Calculated properties

We ran DFT-HSE06 on zircon-type YVO4 and found that its unit-cell edge length a is 7.122 Å, its unit-cell edge length c is 6.269 Å, its ρ_calc is 4.257 g/cc, its avg. NN distance rNN is 1.800 Å, its minimum first-shell coordination distance d_min of V is 1.698 Å and its longest V–X distance (X = first-shell neighbor) is 1.698 Å. When YVO4 (I41/amd) is measured, a = 7.13 Å (ZrSiO4 type) and the density is 4.22 g/cm³ (298 K).
When hexagonal ScNi3Ga2 in P6_3/mmc (-2% uniaxial strain along [0001]) is calculated with DFT-r2SCAN, the unit-cell edge length a is 4.067 Å, the unit-cell edge length c is 11.10 Å, the ρ_calc is 7.526 g/cc, the avg. NN distance rNN is 2.469 Å, the minimum first-shell coordination distance d_min of Sc is 2.704 Å and the longest Sc–X distance (X = first-shell neighbor) is 2.957 Å.
When In4Al3Sb7 in R3m (-1.5% biaxial strain in the (0001) plane) is calculated with DFT-HSE06, the unit-cell edge length a is 4.446 Å, the unit-cell edge length c is 78.09 Å, the ρ_calc is 5.189 g/cc, the avg. NN distance rNN is 2.725 Å, the minimum first-shell coordination distance d_min of In is 2.772 Å and the longest In–X distance (X = first-shell neighbor) is 2.830 Å.
We ran DFT-PBEsol on tetragonal UFe2Ge2 in I4/mmm (+2% uniaxial strain along [001]) and found that its unit-cell edge length a is 3.963 Å, its unit-cell edge length c is 9.659 Å, its ρ_calc is 10.84 g/cc, its avg. NN distance rNN is 2.455 Å, its minimum first-shell coordination distance d_min of Fe is 2.303 Å and its longest Fe–X distance (X = first-shell neighbor) is 2.303 Å. Experimentally, unstrained UFe2Ge2 (ThCr2Si2 type, I4/mmm) has a = 4.024, c = 9.964 Å.
We ran DFT-PBEsol on rhombohedral NaSn2As2 in R-3m (+1.5% uniaxial strain along [1-100]) and found that its unit-cell edge length a is 4.041 Å, its unit-cell edge length c is 27.47 Å, its ρ_calc is 5.320 g/cc, its avg. NN distance rNN is 2.765 Å, its minimum first-shell coordination distance d_min of Sn is 2.687 Å and its longest Sn–X distance (X = first-shell neighbor) is 2.696 Å. In the lab, unstrained NaSn2As2 (R-3m) shows a = 4.006, c = 27.581 Å (diffraction).
When TaNb3P8 in P1 (+1.2% biaxial strain in the (001) plane) is calculated with DFT-r2SCAN, the unit-cell edge length a is 4.783 Å, the b-axis lattice constant is 6.664 Å, the unit-cell edge length c is 6.787 Å, the ρ_calc is 6.015 g/cc, the avg. NN distance rNN is 2.467 Å and the minimum first-shell coordination distance d_min of Nb is 2.580 Å.
When hexagonal Sc6FeSe2 in P-62m is calculated with DFT-r2SCAN, the unit-cell edge length a is 7.404 Å, the unit-cell edge length c is 3.712 Å, the ρ_calc is 4.556 g/cc and the avg. NN distance rNN is 2.760 Å.
We ran DFT-HSE06 on hexagonal WO3 in P6/mmm and found that its unit-cell edge length a is 7.370 Å, its unit-cell edge length c is 3.790 Å, its ρ_calc is 6.479 g/cc, its avg. NN distance rNN is 1.896 Å, its minimum first-shell coordination distance d_min of O is 1.895 Å and its longest O–X distance (X = first-shell neighbor) is 1.898 Å. When it is measured, a = 7.298, c = 3.899 Å (powder, diffraction). When WO3 (α) is measured, the density is 7.29 g/cm³ (theoretical (fully dense) density).
We ran DFT-r2SCAN on tetragonal PbHg4S5 in I4/mmm and found that its unit-cell edge length a is 4.013 Å, its unit-cell edge length c is 27.58 Å, its ρ_calc is 8.745 g/cc, its avg. NN distance rNN is 2.714 Å, its minimum first-shell coordination distance d_min of S is 2.670 Å and its longest S–X distance (X = first-shell neighbor) is 2.869 Å.
We ran DFT-r2SCAN on Y2CoMnCSi2 in Cm (-2% uniaxial strain along [001]) and found that its unit-cell edge length a is 10.56 Å, its b-axis lattice constant is 3.941 Å, its unit-cell edge length c is 6.616 Å, its ρ_calc is 5.587 g/cc, its avg. NN distance rNN is 2.142 Å and its minimum first-shell coordination distance d_min of Co is 1.826 Å.
We ran DFT-r2SCAN on orthorhombic CoCd2 in Fddd and found that its unit-cell edge length a is 5.287 Å, its b-axis lattice constant is 8.834 Å, its unit-cell edge length c is 18.39 Å, its ρ_calc is 8.779 g/cc and its avg. NN distance rNN is 2.655 Å.
We ran DFT-PBE on hexagonal Nd3FeAlS7 in P6_3 and found that its unit-cell edge length a is 9.753 Å and its unit-cell edge length c is 6.285 Å.